Computed values

Formula & Symmetry & Case & Theory & Remark & Result & measured \\
\hline
CdY3N & Pm-3m & - & r2SCAN & without LO-TO splitting & highest Γ-point phonon frequency 351 cm⁻¹ & - \\
ordered Ga₀.₈Al₀.₂P₀.₈Sb₀.₂ & Imm2, orthorhombic & - & PBEsol & doubtful & average electronic part of the relative permittivity 11.52; isotropically averaged refractive index n(λ → ∞) 3.395 & - \\
ordered AgBS₀.₅TeSe₀.₅ & C2, monoclinic & - & TPSSh & - & calculated direct gap Eg,dir 1.629 eV & - \\
ordered Mg₀.₅Cd₀.₅GeP₂ & I-4, tetragonal & - & r2SCAN & - & V/N 22.2 Å³/atom & - \\
rhombohedral Bi2Te3 & R-3m & -3.6% uniaxial strain along [1-100] & r2SCAN+D3(BJ) & - & V/N 34.5 Å³/atom & unstrained Bi2Te3 (R-3m): volume 33.95 Å³/atom (diffraction) \\
ordered In₀.₅Ga₀.₅S₀.₇₅Te₀.₂₅ & P3m1, trigonal & - & rVV10 & - & bulk modulus 31 GPa & - \\
KRhTe₂ & C2/m, monoclinic & - & HSE06 & - & V/N 28.0 Å³/atom & - \\
MgHfZn & P4/nmm, tetragonal & - & HISS & - & V/N 19.5 Å³/atom & - \\